## La$_3$B$_2$N$_4$ in Immm, (100)-oriented surface, film thickness 5.4 Å
DFT (r2SCAN) results
calculated E$_g$: 0.00 eV

## La$_2$Ni$_3$PtSi$_4$ in P-4m2
HISS results
atomic volume: 16.3 Å^3/atom

## Th$_2$Tl$_2$Au$_2$Se$_5$S in Amm2
DFT (PBEsol) results
effective mass of electrons: 0.34 m_0

## In$_4$NP$_2$As in Pm, Se$_{As}$ center, sublattice concentration 1/4
MACE-MPA-0 (machine-learned potential) results
substitution energy: -0.74 eV

## hexagonal InGaO$_3$ in P6$_3$/mmc, Cu$_{Ga}$ center, sublattice concentration 1/6
hybrid DFT (HSE06) results
substitution energy: 4.71 eV

## Na$_2$CdSiS$_4$ in I-42m
AM05 results
effective mass of electrons: 0.29 m_0

## ZrPd4Zn5 in P4/mmm
MACE-MPA-0 (machine-learned potential) results
remark: without LO-TO splitting
highest-frequency Γ mode without LO–TO splitting: 169 1/cm

## ScVO$_4$ in Cmcm
DFT (LDA) results
atomic volume: 12.5 Å^3/atom
experimental value: ScVO4 (I41/amd): volume 11.72 Å³/atom (diffraction)

## Cr$_8$N in P4$_2$/mnm, V$_{N}^{0}$ center, cell size N$_{atoms}$ = 36
r2SCAN+rVV10 results
remark: doubtful
spin polarisation of the electronic states near the Fermi level: -18.06 %
total spin moment m$_s$ of the cell: 1.718 Bohr magnetons
largest on-site spin moment: 2.210 Bohr magnetons

## Cs2Rb2AgAuP2 in C2
DFT (PBEsol) results
bulk elastic modulus: 21 GPa

## CsHO in Pnma, (110)-oriented surface, film thickness 9.2 Å
r2SCAN+rVV10 results
surface energy σ: 0.28 J m⁻²

## Sc$_{15}$Mo$_3$N$_{17}$F in P1
DFT (PBEsol) results
density of states N(E) averaged over approximately E$_F$ ± 0.4 eV: 0.328 states/eV per atom

## Li$_5$CuO$_4$ in C2/m, V$_{Cu}^{0}$ center, cell size N$_{atoms}$ = 40
vdW-DF-cx results
remark: doubtful
calculated largest eigenvalue gap in the neighborhood of the Fermi level: 0.347 eV

## Hf$_3$PtS$_8$, Pt$_{Hf}^{0}$ center (site 1 of 2) in a sheet, cell size N$_{atoms}$ = 36
DFT (PBEsol) results
calculated largest eigenvalue gap in the neighborhood of the Fermi level: 1.121 eV
calculated occupied-unoccupied gap: 1.121 eV

## Ta$_5$Ni$_8$ in R-3m
DFT (r2SCAN) results
a-axis length: 4.782 Å
unit cell dimension c: 26.17 Å
density ρ: 13.21 g/cm3
average nearest-neighbor distance ⟨d$_{NN}$⟩: 2.478 Å
separation of the closest pair of atoms: 2.329 Å

## ordered NiGa$_{0.8}$Al$_{0.2}$ in P4/mmm, (110)-oriented surface, film thickness 8.2 Å
HSE12s results
remark: doubtful
density of states N(E) averaged over approximately E$_F$ ± 0.2 eV: 0.383 states/eV per atom

## LaPt$_4$Si in Cmmm
DFT (PBEsol) results
density of states N(E) averaged over approximately E$_F$ ± 0.4 eV: 0.413 states/eV per atom

## RuPt2Ni2Al5 in P4mm, (110) surface, 8.5 Å film
hybrid DFT (HSE06) results
remark: doubtful: it includes the strain energy of another functional's geometry
surface energy σ: 1.63 J m⁻²

## Nb$_2$Si in I4/mcm, (101)-oriented surface, film thickness 3.9 Å
DFT (LDA) results
density of states N(E) averaged over approximately E$_F$ ± 0.2 eV: 0.898 states/eV per atom

## ordered Mg$_{0.2}$Zn$_{0.8}$O in R3m, N$_{O}$ center (site 4 of 5), with 6.67% nitrogen
DFT (LDA) results
remark: doubtful: the moment doesn't fit the electron count, so bands are partly filled on this k-mesh
total spin moment m$_s$ of the cell: 0.741 Bohr magnetons
largest on-site spin moment: 0.318 Bohr magnetons

## Y6S3Te5Se in Cm
MACE-MPA-0+D3(BJ) (machine-learned potential) results
atomic volume: 29.4 Å^3/atom

## Cs$_2$AsF$_5$ in I4mm, (100)-oriented surface, film thickness 6.6 Å
DFT (r2SCAN) results
average nearest-neighbor distance ⟨d$_{NN}$⟩: 2.193 Å
slab thickness between the outermost nuclei: 5.765 Å
separation of the closest pair of atoms: 1.785 Å

## ZrMo$_2$O$_8$ in C2/m, Hf$_{Zr}$ center, sublattice concentration 1/4
DFT (LDA) results
remark: doubtful: the cells may differ in a second way, such as a distortion that only some of them made, so their differences needn't come from the stated change
calculated largest eigenvalue gap in the neighborhood of the Fermi level: 3.135 eV
calculated occupied-unoccupied gap: 3.135 eV

## Ti$_2$Co in Fd-3m
vdW-DF2 results
ΔH$_f$: -0.30 eV per atom